Hf$_2$Sn [I4/mmm, tetragonal] / r²SCAN+SOC / heat of formation: -0.34 eV per atom
InGa3N3Sb [P3m1] / PET-MAD-S 1.6 (machine-learned potential) (remark: doubtful: the cell is unstable against strain in DFT) / Hill shear modulus: 26.33 GPa / Hill Young's modulus E$_H$: 70.26 GPa / second-order elastic constant C$_{11}$: 174.1 GPa / second-order elastic constant C$_{12}$: 72.85 GPa / second-order elastic constant C$_{13}$: 16.26 GPa / second-order elastic constant C$_{33}$: 111.5 GPa
CuC$_2$N$_3$ [Cmcm, orthorhombic] / DD-RSH-CAM / threshold energy for strong absorption (10 per micrometer): 5.105 eV / spectral reflectance at 589 nm: 10.74 % / optical constant n at 589 nm: 1.975 / Im(ñ) at 589 nm: 0.000 / optical constant n at 193 nm: 2.195 / Im(ñ) at 193 nm: 0.957
C$_6$H$_{11}$NO$_2$ [P$\bar{1}$, triclinic], [010] axis strained uniaxially by +0.5% / PET-MAD-S 1.6+D3(BJ) (machine-learned potential) / volume: 7.7 Å3/atom; vs measured: unstrained C6H11NO2 (P-1): volume 8.07 Å³/atom (293 K, diffraction)
C$_6$H$_8$N$_2$O$_2$ [P2$_1$/c, monoclinic], biaxially strained by -1.2% in the (001) plane / rVV10 / calculated band-gap energy: 2.06 eV
MoCo$_5$ [Cmmm, orthorhombic], biaxially strained by -1.5% in the (100) plane / DFT-r2SCAN / lattice parameter a: 3.585 Å / b lattice parameter: 10.77 Å / unit cell dimension c: 3.480 Å / mass density: 9.655 g/cm³ / mean distance to the closest neighbouring atom: 2.443 Å / shortest bond length from Mo to its first coordination sphere: 2.498 Å
Sc2TaN3O [Immm] / DFT-HSE06 / average electron effective mass: 0.25 m0
AuAg [R$\bar{3}$m, rhombohedral] / PBEsol+SOC / density of states within about 0.2 eV of the Fermi energy: 0.278 states/eV per atom / average v$_F$: 13.01 10⁵ m/s
ZrTiN2H2 [P4mm] / DFT-PBEsol / volume: 10.3 Å3/atom
In$_4$NP$_2$As [I$\bar{4}$2m, tetragonal] / DFT-r2SCAN (remark: doubtful: a label or description may not fit the structure that was computed) / energy difference ΔE with respect to the Pmm2 arrangement having 29% dissimilar-atom pairs: -22.62 meV atom⁻¹
YZn$_2$SbO$_6$ [R3, rhombohedral] / DFT-PBEsol / average electron effective mass: 0.30 m0
Pb$_2$SnTiO$_6$ [Fm$\bar{3}$m, cubic] / DFT-PBEsol / bulk modulus B$_0$: 176 GPa